DFT results

According to HSE03, tetragonal Mg4SiGe (#123) has a calculated band gap of 0.27 eV.

At the r2SCAN+D3(BJ) level, tetragonal CsPbBr2Cl (#123) shows a calculated band gap of 2.03 eV. Experimentally, CsPbBr2Cl (phase not stated) has a band gap of 2.57 eV (polycrystal).

According to LDA, monoclinic Ba2MnO3 (#15) (remark: not the ground state) has a calculated band gap of 0.50 eV.

According to PBE, the (11-20) surface of rhombohedral NaBiS2 (#166) (6.1 Å film) has a calculated band gap of 0.55 eV. Measurements on NaBiS2 (alloy, Fm-3m) find a band gap of 1.4 eV (nanostructure, optical absorption).

At the HSE06 level, the (11-20) surface of Al2NP (R3m) (5.2 Å film) shows a calculated band gap of 1.69 eV.

According to MS2, tetragonal CoNi2RuSi8 (#123) has a calculated band gap of 0.00 eV.

According to r2SCAN, cubic PbNbO3 (#221) has a calculated band gap of 0.00 eV.

At the HSE06@PBE level, trigonal Mg3Cd3S3Te2Se (#157) shows a calculated band gap of 1.79 eV.

According to HSE06, monoclinic Hg2SnSe4 (#5) has a calculated band gap of 1.00 eV.

At the r2SCAN+SOC level, rock-salt TaC (Fm-3m) shows a calculated band gap of 0.00 eV.

At the HSE06 level, monoclinic ScNbO4 (#7) shows a calculated band gap of 4.09 eV. In the lab, ScNbO4 (P2/c) shows an optical gap of 4.8 eV (from a fit with excitons, not a Tauc plot, at room temperature, by diffuse reflectance, on a powder).

According to PBE0, tolbachite (CuCl2) (#12) has a calculated band gap of 3.09 eV.

At the HSE06 level, orthorhombic HfSn3O8 (#71) shows a calculated band gap of 3.47 eV.

According to HSE06@PBE, the (110) surface of tetragonal MgZnO2 (#123) (8.5 Å film) has a calculated band gap of 3.01 eV. In the lab, Mg0.5Zn0.5O (alloy) shows a band gap of 4.5 eV (film).

At the HSE06@PBE level, orthorhombic Au2O3 (#43) shows a calculated band gap of 2.42 eV.

At the HSE06@PBE level, the (11-20) surface of trigonal B3AlN4 (#156) (5.4 Å film) shows a calculated band gap of 3.75 eV.

According to r2SCAN+D4, trigonal NaGaSSe (#156) has a calculated band gap of 1.36 eV.

At the PBEsol level, the (10-10) surface of trigonal Fe2Ni (#164) (7.0 Å film) shows a calculated band gap of 0.00 eV.

At the PBE level, the (010) surface of orthorhombic Pd2Zn (#62) (4.2 Å film) shows a calculated band gap of 0.00 eV.

According to r2SCAN, the (010) surface of orthorhombic CaCl2 (#58) (16.0 Å film) has a calculated band gap of 5.88 eV. When bulk CaCl2 (Pnnm) is measured, the band gap is 10.5 eV (single crystal, XPS and quantum yield).

According to HSE06@PBE, the (001) surface of orthorhombic PbF2 (7.8 Å film) has a calculated band gap of 5.70 eV. When bulk PbF2 (CaF2 type, Fm-3m) is measured, the band gap is 5.0 eV (approximate).

At the optB86b-vdW level, the (010) surface of TiPtSi2 (Pmc21) (6.6 Å film) shows a calculated band gap of 0.00 eV.

At the HSE06 level, the (11-20) surface of trigonal MgZn2Se3 (#156) (8.1 Å film) shows a calculated band gap of 3.20 eV.

According to HSE06@PBE, tetragonal In2PAs (#122) has a calculated band gap of 0.80 eV.

According to PBEsol+D3, the (010) surface of monoclinic Sb4Se3Te3 (#12) (8.3 Å film) has a calculated band gap of 0.92 eV. As measured, bulk Sb2Se1.5Te1.5 (alloy) has an optical gap of 0.09 eV (optical properties).

According to PW91, an atomically thin sheet of monoclinic WMoSeTe3 (#12) (2 layers) has a calculated band gap of 0.92 eV.

According to r2SCAN+rVV10, rhombohedral GeBi2Te4 (#160) has a calculated band gap of 0.48 eV. As measured, GeBi2Te4 (R-3m) has an optical gap of 0.23 eV (298 K).

According to PBE+D3, the (11-20) surface of HgZnSeTe (P3m1) (6.5 Å film) has a calculated band gap of 1.71 eV.

According to revPBE, the (100) surface of β-Sn (I41/amd) (8.9 Å film) has a calculated band gap of 0.00 eV. In the lab, bulk Sn (I41/amd) shows a band gap of 0 eV (a metal, no gap).

At the r2SCAN level, the (110) surface of fcc Co (5.0 Å film) shows a calculated band gap of 0.00 eV. When bulk Co (A1, Fm-3m) is measured, the band gap is 0 eV (metallic, no gap).

According to optB88-vdW, an atomically thin sheet of monoclinic WMoSe4 (#8) (1 layer) has a calculated band gap of 1.52 eV. In experiments on Mo0.5W0.5Se2 (monolayer, P63/mmc), the optical gap is 1.57 eV (monolayer, 300 K, photoluminescence).

At the PBEsol level, a (110) film of ZnS (about 10 Å thick) shows a calculated band gap of 2.39 eV.